First-principles data

* Ni2FeSbO6 [R3, No. 146]: r2SCAN+U (remark: without LO-TO splitting) maximum zone-center phonon frequency (no LO-TO splitting) 699 cm^-1
* Cu2Nb2O7 (copper niobium oxide) [P-1, No. 2]: r2SCAN+U mean sound velocity (Debye average) 2.96 km s⁻¹, max. P-wave velocity VP over all directions 6.95 km s⁻¹, minimum acoustic velocity v_min over all propagation directions 2.09 km s⁻¹, polycrystalline acoustic impedance 24.6 MRayl, amorphous limit of the lattice thermal conductivity at room temperature from the Cahill model 0.94 W/(m K)
* Mn2VO5 (manganese vanadium oxide) [C2/c, No. 15]: derived from displacements and Berry phases for the dielectric response (r2SCAN+U) lowest polar phonon frequency 97 cm^-1
* Cu6Mn9O20 (copper manganese oxide) [P-1, No. 2], gap: HSE06, wavelength: 248, period: 100, width: 30, height: 150: Meep, on r2SCAN+U with the gap of HSE06 248 nm extinction ratio as a wire-grid polarizer 28.5 dB, TM transmittance of the wire-grid polarizer at 248 nm 46 %
* Ba3Y4O9 (barium yttrium oxide) [R3, No. 146]: DFT-r2SCAN modulus of rigidity 50 GPa, Young's modulus of elasticity 129 GPa
* intermetallic NiRh2Ga3 [P4/mmm, No. 123]: DFT-r2SCAN modulus of rigidity 59 GPa, Young's modulus of elasticity 161 GPa
* intermetallic MnAu8(1 0 0) surface [I4/mmm, No. 139]: r2SCAN+rVV10 surface energy σ 1.4 J/m²
* CaCu2V2O8 [P-1]: r2SCAN+U volume per atom 13 Å³/atom
* CuGaSeS(1 0 2) surface [I212121, No. 24]: DFT-r2SCAN surface energy σ 0.5 J/m²
* Bi2Se2S [Pnma, No. 62]: r2SCAN+rVV10 phonon MFP at 50% of cumulative κL at room temperature from the Boltzmann transport equation with r2SCAN 13.3 nm, average LTC at room temperature excluding isotope scattering, from r2SCAN Boltzmann transport calculations 0.99 W/(m K), four-phonon scattering fraction for heat-carrying modes at room temperature from the Boltzmann transport equation with r2SCAN 8.6 %, r2SCAN-BTE phonon thermal conductivity at room temperature, maximised over all directions 1.61 W/(m K)
* zircon-type HfSiO4: DFT-PBEsol high-frequency relative permittivity 4.00, wavenumber of the lowest optical phonon at the Γ point 135 cm^-1, wavenumber of the highest vibrational mode at the Brillouin zone center with TO–LO splitting 1084 cm^-1; vs measured: HfSiO4 (phase not stated): electronic permittivity 3.8
* Lu3AlO6 (lutetium aluminum oxide) [Cmc21, No. 36]: r2SCAN+rVV10 (remark: without LO-TO splitting) maximum zone-center phonon frequency (no LO-TO splitting) 774 cm^-1
* intermetallic NaPt5Be4 [Pmmm, No. 47]: DFT-r2SCAN net spin moment 0.0 Bohr magnetons per atom
* SiS [Cmc21]: r2SCAN+D4 modulus of rigidity 21 GPa, Young's modulus of elasticity 52 GPa
* orthorhombic InVO4: a fit to the RPA's screening (on r2SCAN's bands) screening parameter μ 1.36 Å⁻¹
* intermetallic CaAu8Bi3 [R3m, No. 160]: r2SCAN+rVV10 second-largest principal plasma energy ħω_p as a fraction of the largest 0.93, flat-surface absorptance averaged over the solar spectrum 40 %, daylight transmittance at a film thickness of 10 nm 17 %, quasi-static Q_LSPR (−ε1/ε2) at 1550 nm 0.00, optical reflectivity at a wavelength of 1550 nm 63 %, reflectance contrast between polarisations at 1550 nm 4 points
* BeHfTe [P4/nmm]: DFT-r2SCAN density 7.89 g/cm³, decomposition energy (negative if stable) 599 meV/atom, cohesive energy per atom 4.20 eV atom⁻¹, DOS at EF 0.49 per eV per atom
* padmaite (BiPdSe): HSE06, intrinsic part, bands filled at 300 K HSE06 SHC 440 ħ/e S/cm, HSE06 spin Hall conductivity with spin polarization parallel to the spin current 10 ħ/e S/cm
* Ti3Mo3B4 [Amm2]: DFT-r2SCAN formation enthalpy -0.7 eV atom⁻¹
* LaScCu2Si2 [P-3m1]: DFT-r2SCAN net spin moment 0.0 Bohr magnetons per atom
* α-Eu2GeS4: DFT-r2SCAN phonon MFP at 50% of cumulative κL at room temperature from the Boltzmann transport equation with r2SCAN 41.1 nm, four-phonon scattering fraction for heat-carrying modes at room temperature from the Boltzmann transport equation with r2SCAN 5.7 %
* LiGaGeO4 [Imma, No. 74]: DFT-HSE06 volume per atom 10 Å³/atom; vs measured: LiGaGeO4 (R-3): volume 12.41 Å³/atom (diffraction)
* CeMg2Si2-type BaPd2As2, element: Ba: PBEsol, harmonic lowest Γ-point optical phonon frequency (PBEsol, negative if imaginary) 83 cm^-1, highest Γ-point phonon frequency without LO-TO splitting (PBEsol) 217 cm^-1, PBEsol frequency of the softest cell-doubling mode (negative values denote imaginary modes) 42 cm^-1, most negative phonon frequency (PBEsol, 0 if no imaginary modes) 0 cm^-1, upper edge of the PBEsol phonon spectrum 229 cm^-1, PBEsol mean phonon frequency ⟨ω⟩ 120 cm^-1
* Bi2Ge2S5 [P-3m1, No. 164]: optB86b-vdW volume per atom 23 Å³/atom